Within r2SCAN meta-GGA, willemite-II Si₃N₄ is found to have a computed energy band gap of 4.65 eV. In experiments on Si3N4 (amorphous), the band gap is 5.0 eV (298 K).
intermetallic Mo₆IrPt in Pm-3 (+1.12% shear strain between [110] and [001]) was studied in GGA-PBE, where its computed energy band gap equals 0.00 eV.
Within HSE06@PBE, WMoS2Se2 in P-6m2 (+1% biaxial strain in the (0001) plane) is found to have a computed energy band gap of 1.22 eV. When WMoS2Se2 (alloy, P63/mmc) is measured, the optical gap is 1.74 eV (nanostructure, UV-Vis absorbance).
intermetallic VCo₃ in I4/mmm was studied in DFT-LDA, where its computed energy band gap equals 0.00 eV.
ordered AlP₀.₂₅As₀.₇₅ in P-4m2 was studied in GGA-PBEsol, where its computed energy band gap equals 1.22 eV.
Within r2SCAN meta-GGA, Sn₂ZnO₃ (tin zinc oxide) in C2/m (+3% biaxial strain in the (001) plane) is found to have a computed energy band gap of 1.62 eV.
Sr₂HfSnO₆ (strontium hafnium tin oxide) in P4/mmm was studied in HSE06@PBE, where its computed energy band gap equals 4.48 eV.
Within LAK, SnPbGe₂ (tin lead germanide) in Pmn2₁ (-1% biaxial strain in the (001) plane) is found to have a computed energy band gap of 0.00 eV.
ordered WS₀.₇₅Se₁.₂₅ in P3m1 (+2% biaxial strain in the (0001) plane) was studied in GFN1-xTB (tight binding), where its computed energy band gap equals 1.05 eV.
Within PBE0@PBE, RbAgO (rubidium silver oxide) in I4/mmm (-1.5% biaxial strain in the (100) plane) is found to have a computed energy band gap of 3.69 eV.
TiMoB₃ (titanium molybdenum boride) in Cmcm was studied in rSCAN, where its computed energy band gap equals 0.00 eV.
Within LDA (VWN), intermetallic CrGa₄ in Immm (remark: not the ground state) is found to have a computed energy band gap of 0.00 eV.
Within PBE0, hexagonal Y₂O₃ in P-3m1 (at 10 GPa) is found to have a computed energy band gap of 6.61 eV. Experiment gives Y2O3 (Ia-3) at ambient pressure a band gap of 5.6 eV (approximate value).
TlAlCl₄ (thallium aluminum chloride) in I4/mcm was studied in HSE06 hybrid DFT, where its computed energy band gap equals 4.80 eV.
Within HSEsol, galena (PbS) in Fm-3m is found to have a computed energy band gap of 0.97 eV. In the lab, it shows a band gap of 0.42 eV (NaCl type, 300 K, direct).
Within AM05, InGaZnO4 in R3m (-0.75% uniaxial strain along [1-100]) is found to have a computed energy band gap of 1.15 eV. When unstrained InGaZnO4 (phase not stated) is measured, the band gap is 3.4 eV.
Within GGA-PBE, AuCuGe₂ (gold copper germanide) in P-3m1 (-1% biaxial strain in the (10-10) plane) is found to have a computed energy band gap of 0.00 eV.
ordered MoS₀.₅SeTe₀.₅ in P3m1 was studied in HSE06@PBE, where its computed energy band gap equals 0.97 eV.
Within HSE06 hybrid DFT, zinc-blende InSb in F-43m (+2.4% uniaxial strain along [111]) is found to have a computed energy band gap of 0.00 eV. In the lab, unstrained InSb (zincblende, F-43m) shows a band gap of 0.17 eV (300 K).
ordered Hf₀.₅Zr₀.₅N in P-3m1 (P-3m1 order with 25% unlike pairs) was studied in GGA-PBE, where its computed energy band gap equals 0.00 eV.
Within DFT-LDA, ordered Sn₀.₄Ge₀.₂Si₀.₄ in Imm2 (+2.4% uniaxial strain along [100], other dimensions held) is found to have a computed energy band gap of 0.00 eV.
Within HSE06 hybrid DFT, alpha-PbO in P4/nmm is found to have a computed energy band gap of 1.95 eV. Experimentally, PbO (P4/nmm) has a band gap of 1.9 eV (litharge (α, tetragonal)).
VIrSi₂ (vanadium iridium silicide) in Pmc2₁ was studied in DFT-LDA, where its computed energy band gap equals 0.00 eV.
Within GLLB-SC, ordered Ba₀.₅Sr₀.₅ZrO₃ in Pmm2 (-2% uniaxial strain along [100]) is found to have a computed energy band gap of 6.41 eV.
Within HSE06@PBE, La₅YO₉ (lanthanum yttrium oxide) in R3 (+3.6% biaxial strain in the (0001) plane) is found to have a computed energy band gap of 5.29 eV.
Within r²SCAN+D3(BJ), MoReSe₄ (molybdenum rhenium selenide) in P-6m2 (at 6 GPa) is found to have a computed energy band gap of 0.00 eV.
AlGa₂PAs₂ in I-4m2 (+3% biaxial strain in the (001) plane) was studied in GW (G0W0@PBEsol), where its computed energy band gap equals 1.37 eV.
ordered W₀.₂₅Mo₀.₇₅S₂ in P-6m2 was studied in HSE06@PBE (remark: doubtful: the k-points may have missed a band edge, or a crossing of bands), where its computed energy band gap equals 1.26 eV.
Within GGA-PBEsol, GaAl₆Sb₇ (gallium aluminum antimonide) in R3m is found to have a computed energy band gap of 0.53 eV.
ZrSnO4 in Cmmm was studied in SCAN, where its computed energy band gap equals 2.82 eV.
Within PBE0@PBE, Si₂GeO₆ in C222 (-3% biaxial strain in the (100) plane) is found to have a computed energy band gap of 7.24 eV.
Within r2SCAN meta-GGA, hcp Nb in P63/mmc is found to have a computed energy band gap of 0.00 eV. In the lab, Nb (Im-3m) shows a band gap of 0 eV (a metal, no gap).